Q: What does r2SCAN give for VNbZrGe6 in P2?
A: The E_form is -0.31 eV atom⁻¹.

Task: estimate the PBEsol+DMFT result for the (010) surface of Ti5V3C2N2 in Cm (3.4 Å film).
Answer: calculated bandgap 0.00 eV

Q: What does BEEF-vdW give for a neutral vacancy on the titanium sublattice (V(Ti)) in Ti2PbBaO6 in Amm2 (vs. pure elements, 30 atoms/cell) (remark: doubtful: it includes the strain energy of another functional's geometry)?
A: The energy of formation is 13.08 eV.

In the lab, undoped Sr2TiO4 (I4/mmm) shows a band gap of 3.5 eV (powder, UV-Vis against BaSO4).
Task: estimate the HSE06 result for a cadmium-on-strontium substitution (Cd(Sr)) in Ruddlesden-Popper distrontium titanate (substitution level 1/10).
Answer: calculated largest energy gap near the Fermi level 3.604 eV and calculated HOMO-LUMO energy gap ΔE_HL 3.604 eV

Q: What does HSE06 give for a (101)-oriented slab of AgSc4Mg (about 13 Å thick, with yttrium in place of the outermost scandium)?
A: The electronic density of states near the Fermi level (within about 0.2 eV) is 1.052 states/eV per atom.

Task: estimate the r2SCAN result for ordered Hg0.75Zn0.25Se0.5Te0.5 in R3m.
Answer: calculated HOMO-LUMO energy gap ΔE_HL 0.000 eV

Task: estimate the HSE06 result for the (001) surface of AgInBi in Immm (11.7 Å film).
Answer: vacuum work function 4.25 eV

Task: estimate the r2SCAN result for the (111) Rh6Fe2B surface in Fm-3m (d_slab = 8.9 Å).
Answer: net magnetic moment μ 0.94 Bohr magnetons per atom

Q: What does HSE06 give for a zinc-on-aluminum substitution (Zn(Al)) in beta-dialuminium titanium pentaoxide in Cmcm (substitution level 1/12)?
A: The calculated largest energy gap near the Fermi level is 3.560 eV, the calculated HOMO-LUMO energy gap ΔE_HL is 1.065 eV, the net μ_spin per cell is 1 μB and the maximum spin magnetic moment on a single atom is 0.306 μB.

Task: estimate the LDA result for the (110) Rh2FeTi3 surface in P4/mmm (d_slab = 6.2 Å) (remark: doubtful: it includes the strain energy of another functional's geometry).
Answer: surface energy 2.50 J/m^2

Task: estimate the LDA result for the neutral titanium self-interstitial (Ti(i)) in dititanium trisulfide in P-31c (in the titanium-rich limit, using a cell of 40 atoms) (remark: doubtful: it includes the strain energy of another functional's geometry).
Answer: energy of formation -1.94 eV

Task: estimate the PBEsol result for the (11-20) surface of Ba2RhNi2 in R-3m (8.5 Å film).
Answer: electronic density of states near the Fermi level (within about 0.2 eV) 1.144 states/eV per atom

Experiment gives BaTiO3 (P4mm) a band gap of 3.3 eV (n-type).
Task: estimate the PBEsol result for a cobalt-on-titanium substitution (Co(Ti)) (site 1 of 2) in barium titanium oxide in C222_1 (substitution level 1/6) (remark: doubtful).
Answer: calculated largest energy gap near the Fermi level 0.974 eV

Q: What does PBEsol give for WNbHf2C3 in P-1?
A: The electronic density of states near the Fermi level (within about 0.4 eV) is 0.353 states/eV per atom and the energy of mixing ΔE_mix (reference states: Hf2W2C3 and Hf2Nb2C3, both in space group C2/m) is -4.278 meV per atom.

Task: estimate the LDA result for Hf4Ti3CN6 in R3m.
Answer: electronic density of states near the Fermi level (within about 0.4 eV) 0.341 states/eV per atom

Task: estimate the HSE06 result for I substituting for S (site 3 of 3) in TiSn3S7Se in R3m (1 in 14) (remark: doubtful: it includes the strain energy of another functional's geometry).
Answer: substitutional energy 0.42 eV

Q: What does r2SCAN give for a (11-20) film of YPd2Sb (about 11 Å thick (on the ordered crystal's own axes))?
A: The electronic density of states near the Fermi level (within about 0.2 eV) is 0.551 states/eV per atom.

Q: What does r2SCAN give for a tin-on-phosphorus substitution (Sn(P)) (site 3 of 3) in ordered Ga0.6Al0.4P in C2 (substitution level 1/15)?
A: The a is 12.33 angstrom, the cell length b is 5.489 angstrom, the length of lattice vector c is 8.717 angstrom, the average nearest-neighbor distance at the 4-coordinate dopant site is 2.568 angstrom and the volumetric strain based on volume per atom is 2.554 %.

Q: What does PET-OMat-S (machine-learned potential) give for Pd2W in Immm (remark: without LO-TO splitting)?
A: The top zone-centre optical mode is 217 1/cm.

Task: estimate the r²SCAN+SOC result for the (100) ZnPtSr2 surface in P2_1/m (d_slab = 5.8 Å).
Answer: vacuum work function 2.97 eV

Task: estimate the vdW-DF2 result for the (11-20) surface of MgGa in P-6m2 (9.5 Å film).
Answer: vacuum work function 3.69 eV

Q: What does MACE-MPA-0+D3(BJ) (machine-learned potential) give for ordered Mg0.5Zn0.5S0.25Se0.25Te0.5 in P-4?
A: The V/N is 26.4 Å³ per atom.

Q: What does r²SCAN+SOC give for CaMgAu2 in P4/mmm?
A: The electronic density of states near the Fermi level (within about 0.4 eV) is 0.374 states/eV per atom.

Q: What does optB88-vdW give for the (100) Ta3Si surface in I-4 (d_slab = 10.2 Å) (remark: doubtful: it includes the strain energy of another functional's geometry)?
A: The surface energy is 2.86 J/m^2.